Within DD-r²SCANH, Zn₅CdS₄Te₂ [Cm] is found to have a calculated energy gap of 2.1 eV. Within DD-RSH-CAM, Cd₃ZnTe₄ [R3m] is found to have a calculated energy gap of 1.9 eV. Within DD-RSH-CAM, Li₂SnN₂ [P3̄m1] is found to have a calculated energy gap of 3.4 eV. BaPdSi3 [I4mm] was studied in OFR2, where its calculated energy gap equals 0.0 eV. Within HSE, Ge₅S₄Se [I4/mmm] is found to have a calculated energy gap of 0.2 eV. Cd₄SeTe₃ [P3m1] was studied in HSE, where its calculated energy gap equals 1.2 eV. BeZn4S3Te2 [R3m] was studied in HLE17, where its calculated energy gap equals 1.4 eV. HP3-SiS₂ was studied in QSGW, where its calculated energy gap equals 5.0 eV. LaPrSc₂Pt₄Zn₂ [C222] was studied in HSE, where its calculated energy gap equals 0.0 eV. CaMgS₂ [Cmcm] was studied in DD-r²SCANH, where its calculated energy gap equals 4.8 eV. Within PBEsol+DMFT, NiZrF₆ [Fm3̄m] (-1.5% isotropic strain within the (001) plane) is found to have a calculated energy gap of 6.4 eV. Within AM05, ScGa₄AlSb₆ [P3m1] is found to have a calculated energy gap of 0.3 eV. Within RS-DDH, Mg₂GeO₄ [Cmc2₁] (at 5 gigapascals) is found to have a calculated energy gap of 6.7 eV. Experiment gives Mg2GeO4 (spinel, Fd-3m) an optical gap of 5.1 eV (film, spectroscopic ellipsometry). BaSrScNbO₆ [Cm] was studied in HLE16, where its calculated energy gap equals 2.9 eV. Cs₃KPb₄O₆ [R3] was studied in GW (G₀W₀@r²SCAN), where its calculated energy gap equals 2.8 eV. AgAl₅ [P1] (in the unit cell of MgAl₅) was studied in MS-B86bl, where its calculated energy gap equals 0.0 eV. Within LDA, SnSi₄ [Imm2] is found to have a calculated energy gap of 0.3 eV. C40 CrSi₂ [P6₂22] was studied in GGA-PBEsol, where its calculated energy gap equals 0.3 eV. Experiment gives it a band gap of 0.3 eV (approximate). Within HSE03, alpha-Sn [Fd3̄m] ([001] axis strained uniaxially by +1.6%) is found to have a calculated energy gap of 0.0 eV. Experiment gives unstrained Sn (Fd-3m) a band gap of 0 eV (at an unstated temperature). Within HSE, LiRhS₂ [P3̄m1] (applied [0001]–[11̄00] shear of +1.5%) is found to have a calculated energy gap of 1.9 eV. Within PBEsol+D3(BJ), In₂S₃ [Imm2] ([100] axis strained uniaxially by +1%) is found to have a calculated energy gap of 0.7 eV. In the lab, unstrained In2S3 (β, I41/amd) shows a band gap of 2.0 eV. Within r²SCAN-L, Ba₂GeTe₄ [P2₁/m] is found to have a calculated energy gap of 0.7 eV. Within HLE17, Ba₂ZrSnO₆ [Fm3̄m] is found to have a calculated energy gap of 4.2 eV. Measurements on BaZr0.5Sn0.5O3 (alloy, Pm-3m) find a band gap of 4.2 eV (UV-vis diffuse reflectance at room temperature). GaNbF₆ [Fm3̄m] was studied in RS-DDH, where its calculated energy gap equals 7.0 eV. Within optPBE-vdW, AlP₃ [R3̄m] is found to have a calculated energy gap of 0.0 eV. InCu [P6₃/mmc] (at 10 gigapascals) was studied in HSE, where its calculated energy gap equals 0.0 eV. Within WC+SOC, Ag₃Ga [Pm3̄m] (+1.6% (111) biaxial strain, out-of-plane dimension fixed) is found to have a calculated energy gap of 0.0 eV. Within HSE, Ba2Bi3 [Immm] is found to have a calculated energy gap of 0.0 eV. Experiment gives it a band gap of 0 eV (a metal, no gap). Within r²SCAN, Co₄CuAgAl₄ [Pm] is found to have a calculated energy gap of 0.0 eV. Within evGW0@r²SCAN, Pb₆S₂Te₃Se [Amm2] is found to have a calculated energy gap of 0.7 eV. ZnGa₆SnN₈ [P4̄2m] was studied in r²SCAN, where its calculated energy gap equals 1.3 eV. LiLuC₂O₆ [R3̄] was studied in HSE, where its calculated energy gap equals 6.6 eV.